{"compound": "Li6VCl8", "space_group": "Fm-3m, No. 225", "method": "r2SCAN+U", "lithium electric field gradient (V_zz) [×10²¹ V/m²]": 0.007, "Li-site field-gradient asymmetry parameter": 0.34, "magnitude of C_Q(Li) [MHz]": 0.0064, "highest ν_NQR(Li) [MHz]": 0.0033, "vanadium electric field gradient (V_zz) [×10²¹ V/m²]": 0.00}
{"compound": "Pd3Bi", "space_group": "Pmma, No. 51", "method": "r2SCAN meta-GGA", "11 component of the elastic stiffness tensor in Voigt notation [GPa]": 189, "12 component of the elastic stiffness tensor in Voigt notation [GPa]": 109, "13 component of the elastic stiffness tensor in Voigt notation [GPa]": 113, "22 component of the elastic stiffness tensor in Voigt notation [GPa]": 193, "23 component of the elastic stiffness tensor in Voigt notation [GPa]": 117, "33 component of the elastic stiffness tensor in Voigt notation [GPa]": 181}
{"compound": "K3AcOs2O9", "space_group": "P-3m1", "method": "r2SCAN meta-GGA", "enthalpy of formation [eV atom⁻¹]": -1.84}
{"compound": "AgCrTiS4", "space_group": "I2_12_12_1, No. 24", "method": "r2SCAN meta-GGA", "shear modulus μ [GPa]": 25.8, "Young's modulus [GPa]": 70.4, "Poisson's coefficient ν": 0.36, "volumetric mass density [g/cm3]": 4.14, "bulk modulus of elasticity [GPa]": 85.0, "A^U": 0.37}
{"compound": "YNiRuGe2", "space_group": "I-4m2, No. 119", "system": "99Ru nuclear gamma resonance (NGR) spectrum", "method": "r2SCAN meta-GGA", "Ru isomer shift relative to Ru metal [mm/s]": -0.40, "quadrupolar coupling constant at the Ru nucleus [mm/s]": -0.32, "ruthenium electric field gradient (V_zz) [×10²¹ V/m²]": -4.14, "Ru-site field-gradient asymmetry parameter": 0.00}
{"compound": "Cs3K(TeO3)2", "space_group": "P-3m1, No. 164", "method": "r2SCAN+rVV10", "volume per atom [Å3/atom]": 24.0}
{"compound": "Ni5SiBi", "space_group": "P4/mmm, No. 123", "method": "r2SCAN meta-GGA", "NN Ni–Si separation [angstrom]": 2.28, "NN Ni–Bi separation [angstrom]": 2.66}
{"compound": "Ca2MoO4", "space_group": "Pbca", "method": "r2SCAN+U", "average net Bader charge per Ca atom [e]": 1.58, "average net Bader charge per Mo atom [e]": 2.31, "average net Bader charge per O atom [e]": -1.37}
{"compound": "Mg30ZnFeO32", "space_group": "P4/mmm, No. 123", "method": "r2SCAN+U shifted to the HSE06 gap", "long-wavelength limit of the optical refractive index n_∞": 1.72, "optical permittivity ε_opt": 2.97, "refractive index n (λ = 589 nm)": 1.74, "birefringence in the long-wavelength limit": 0.002, "Δn at 589 nm": 0.002, "V-number": 58}
{"compound": "Pd3Bi2Te2", "space_group": "C2/m, No. 12", "method": "r2SCAN meta-GGA", "avg. Bader vol. (Pd) [Å³]": 19.3, "avg. Bader vol. (Bi) [Å³]": 25.8, "avg. Bader vol. (Te) [Å³]": 29.6}
{"compound": "Tl2ZnGeCl6", "space_group": "R-3", "method": "HSE06 hybrid DFT", "theoretical smallest direct gap [eV]": 3.57, "theoretical E_g^SOC [eV]": 2.90, "theoretical smallest direct gap including spin–orbit coupling (SOC) [eV]": 3.56}
{"compound": "BaIn2Ga", "space_group": "Amm2, No. 38", "method": "r2SCAN meta-GGA", "L* (CIELAB colour)": 84, "color coordinate a*": -2, "CIELAB b*": -1, "C* value in CIELAB color space": 2}
{"compound": "Sr2InGaO5", "space_group": "Cmc2_1, No. 36", "method": "r2SCAN meta-GGA", "electron effective mass along [100] [m₀]": 0.29, "electron mass parallel to the b-axis [m₀]": 0.36, "c-axis electron effective mass [m₀]": 0.37}
{"compound": "TlScP2S6", "space_group": "Fdd2", "method": "r2SCAN+rVV10", "avg. Bader vol. (Tl) [Å³]": 31.4, "avg. Bader vol. (Sc) [Å³]": 10.2, "avg. Bader vol. (P) [Å³]": 11.1, "avg. Bader vol. (S) [Å³]": 32.4}
{"compound": "Cu2Cr3SnS8", "space_group": "R-3m, No. 166", "method": "r2SCAN meta-GGA", "avg. Bader vol. (Cu) [Å³]": 13.8, "avg. Bader vol. (Cr) [Å³]": 9.6, "avg. Bader vol. (Sn) [Å³]": 14.1, "avg. Bader vol. (S) [Å³]": 22.6}
{"compound": "AgTa4S8", "space_group": "P6_3/mmc, No. 194", "method": "r2SCAN meta-GGA", "L* (CIELAB colour)": 57, "color coordinate a*": -1, "CIELAB b*": -6, "C* value in CIELAB color space": 6}
{"compound": "Zr2TiPt4Sb4", "space_group": "I-42m", "method": "r2SCAN meta-GGA", "11 component of the elastic stiffness tensor in Voigt notation [GPa]": 183, "12 component of the elastic stiffness tensor in Voigt notation [GPa]": 99.1, "13 component of the elastic stiffness tensor in Voigt notation [GPa]": 96.9, "33 component of the elastic stiffness tensor in Voigt notation [GPa]": 187, "44 component of the elastic stiffness tensor in Voigt notation [GPa]": 58.1, "66 component of the elastic stiffness tensor in Voigt notation [GPa]": 65.3}
{"compound": "Gd6ZnSi2S14", "space_group": "P3, No. 143", "method": "r2SCAN meta-GGA", "net magnetic moment μ [μB/atom]": 0.00}
{"compound": "Sr2Cu3Ga2", "space_group": "C2/m, No. 12", "method": "r2SCAN meta-GGA", "volume per atom [Å3/atom]": 21.0}
{"compound": "KAgMgS2", "space_group": "P2/c, No. 13", "method": "r2SCAN+rVV10", "volume per atom [Å3/atom]": 24.5}
{"compound": "PuHCl3", "space_group": "P-1, No. 2", "method": "r2SCAN+rVV10", "conduction-band effective mass [m₀]": 21.00}
{"compound": "LiTaO3", "space_group": "C2/m, No. 12", "method": "r2SCAN meta-GGA", "volume per atom [Å3/atom]": 12.0, "experiment": "LiTaO3 (R3c): volume 10.57 Å³/atom (293 K, diffraction)"}
{"compound": "Hf2RhSi2", "space_group": "P4/mbm, No. 127", "method": "r2SCAN meta-GGA", "bulk modulus K [GPa]": 185}
{"compound": "Gd2ZrO5", "space_group": "Cmcm, No. 63", "method": "r2SCAN meta-GGA", "⟨μ_spin(Gd)⟩ including induced moments [Bohr magnetons]": 7}